DFT results

MgZn4S5 (I-4) by r²SCAN+rVV10 -> cell volume per atom 20 Å^3/atom
MgNb2Si2 (P4/mbm) by DFT-r2SCAN -> cell volume per atom 16 Å^3/atom
Al5O3(PO4)3 (C2) by DFT-r2SCAN -> cell volume per atom 13 Å^3/atom
Mn2Fe3Al3 (C2/m) by DFT-r2SCAN -> cell volume per atom 13 Å^3/atom
BeFeF4 (Cmcm) by r²SCAN+rVV10 -> cell volume per atom 11 Å^3/atom
LiCu3HfTiO6 (C2) by DFT-HSE06 -> cell volume per atom 12 Å^3/atom
wakefieldite (yttrium orthovanadate) by r²SCAN+rVV10 -> cell volume per atom 13 Å^3/atom [lab value: volume 13.28 Å³/atom (diffraction)]
RhIr4 (Immm) by DFT-r2SCAN -> cell volume per atom 14 Å^3/atom
Ba2Pb2Ti3O10 (Fmm2) by DFT-r2SCAN -> cell volume per atom 14 Å^3/atom
Ba2Ti6O (P-3m1) by DFT-PBEsol -> cell volume per atom 21 Å^3/atom
Sc5HfTi2N8 (P2/m) by DFT-r2SCAN -> cell volume per atom 11 Å^3/atom
Sc3BiN (Pm-3m) by DFT-PBEsol -> cell volume per atom 18 Å^3/atom
polonium dioxide (Fm-3m), spin polarization neglected by DFT-HSE06 -> cell volume per atom 13 Å^3/atom [lab value: PoO2 (Fm-3m): volume 14.93 Å³/atom (diffraction)]
MoTc2 (P-3m1) by r²SCAN+rVV10 -> cell volume per atom 15 Å^3/atom
NbC8 (P6/mmm) by DFT (LDA) -> cell volume per atom 9 Å^3/atom
Be2SiS4 (I-4) by DFT-r2SCAN -> cell volume per atom 17 Å^3/atom